Within r2SCAN+rVV10, the (100) surface of K2Sr14Ge3Te9 in P1 (remark: may be polar) is found to have a surface energy σ of 0.60 J m-2.

Within optB86b-vdW, Ag1 Cl6 Cu1 Re1 in P2₁, monoclinic is found to have a theoretical band gap E_g of 0.66 eV.

Ba7 Cu4 Ir4 O24 Pb1 in P2, monoclinic was studied in r2SCAN+U, where its total magnetic moment per atom equals 0.00 μ_B/atom.

Nb7Pd4Pt12Au4 in C2/m was studied in r2SCAN, where its average volume per atom equals 15.9 Å^3/atom.

Within r2SCAN, the (010) surface of SrMo2O4(AsO4)2 in P21/c is found to have a surface energy σ of 0.36 J m-2.

Li1 Pd2 Zr2 in I4/mmm, tetragonal was studied in r2SCAN, where its total magnetic moment per atom equals 0.00 μ_B/atom.

Co1 P2 Ru1 in P6₃/mmc, hexagonal was studied in r2SCAN, where its mass density equals 7.20 g/cm3, its energy above the convex hull of competing phases equals 169 meV/atom, its E_coh equals 4.87 eV/atom and its density of states at the Fermi level equals 0.64 per eV per atom.

tetragonal Na₃PS₄ in P-42₁c, tetragonal was studied in HSE06, where its theoretical minimum direct band gap equals 3.44 eV, its mass density equals 2.19 g/cm3 and its energy above the convex hull of competing phases equals -44 meV/atom. When it is measured, the band gap is 4.05 eV (powder, UV-vis diffuse reflectance). When Na3PS4 (cubic, I-43m) is measured, the density is 2.2 g/cm³ (approximate value).

KSr2GdSn12O16 in P3 was studied in r2SCAN, where its mass density equals 5.74 g/cm3, its energy above the convex hull of competing phases equals 89 meV/atom and its E_coh equals 4.69 eV/atom.

A neutral Bi vacancy in Bi5As11O23 in P1 was studied in r2SCAN+rVV10, where its net moment change per monovacancy (ΔM_vac) equals 1 μ_B.

Within r2SCAN, the (112) surface of TiCoP in Pnma (no spin) is found to have a surface energy σ of 2.32 J m-2.

Within r2SCAN+rVV10, (C6H8ON5)(NO3) in P-1 is found to have an E_f of -0.30 eV/atom.

Within r2SCAN+rVV10, O22 P6 Pb1 Sb2 in R-3, rhombohedral is found to have a bulk elastic modulus of 58 GPa.

Within r2SCAN+rVV10, K1 P4 Y1 Zn4 in P-3m1, trigonal is found to have an average volume per atom of 20.0 Å^3/atom.

Within r2SCAN, a Co12 Cr2 La2 Si3(10-11) slab in R-3m, rhombohedral is found to have a surface energy σ of 1.30 J m-2.

Ga3Al5N8 in I-43m was studied in r2SCAN, where its E_f equals -1.25 eV/atom.

Within r2SCAN, C2 Hg2 Ta3 in R-3m, rhombohedral is found to have an average volume per atom of 15.1 Å^3/atom.

Within r2SCAN, CuAl3PN5 in P-421m is found to have a total magnetic moment per atom of 0.00 μ_B/atom.

Ge3 Ni5 V1 in P6₃/mcm, hexagonal was studied in r2SCAN, where its E_f equals -0.27 eV/atom.

The (100) surface of Hf3NiPt2 in C2/c (no spin) was studied in r2SCAN, where its surface energy σ equals 1.82 J m-2.

Be9 Cu4 Pd5 in P4/mmm, tetragonal was studied in HSE06, where its theoretical band gap E_g equals 0.00 eV.

Ir2 Nd2 O7 in Imm2, orthorhombic was studied in r2SCAN (remark: 4f moments left out), where its total magnetic moment per atom equals 0.00 μ_B/atom.

(CH₄)₈(CS₂) in C2, monoclinic was studied in r2SCAN+rVV10, where its average volume per atom equals 9.9 Å^3/atom.

Ni3P in I4/m was studied in r2SCAN, where its mass density equals 7.90 g/cm3, its energy above the convex hull of competing phases equals 80 meV/atom, its E_coh equals 4.69 eV/atom and its density of states at the Fermi level equals 0.59 per eV per atom. Experiment gives Ni3P (I-4) a density of 7.9 g/cm³ (pycnometry).

Within r2SCAN+rVV10, a Pb2 S3 Sr1(131) slab in C2/m, monoclinic is found to have a VBM depth below vacuum of 4.59 eV.

Y7Cu16Sc8AlTe32 in C2/m was studied in HSEsol, where its mass density equals 6.01 g/cm3 and its energy above the convex hull of competing phases equals 38 meV/atom.

Within r2SCAN+rVV10, In2 P4 S12 Sr1 in P2, monoclinic is found to have a mass density of 3.01 g/cm3, an energy above the convex hull of competing phases of 58 meV/atom and an E_coh of 3.73 eV/atom.

Interstitial He in Nb4 S7 Sb1 Ta2 in Pm, monoclinic was studied in r2SCAN, where its binding energy of an extra helium atom to the host lattice equals 0.00 eV, its relaxation volume of one He interstitial equals 0.3 Å3 and its net cell magnetic moment change ΔM for one added He atom equals 0.00 μ_B.

Within PBEsol, Mo2 Si1 in P4/nmm, tetragonal is found to have a mass density of 8.50 g/cm3, an energy above the convex hull of competing phases of 131 meV/atom and a density of states at the Fermi level of 0.35 per eV per atom.

La1 Mg1 Na1 O6 Te1 in P2₁, monoclinic was studied in r2SCAN, where its E_f equals -2.42 eV/atom.

Cs4Ca3As2S2 in Cccm was studied in HSE06+D3, where its total magnetic moment per atom equals 0.00 μ_B/atom.

Within r2SCAN, C4 Hf5 N1 in R-3m, rhombohedral is found to have an average volume per atom of 12.3 Å^3/atom.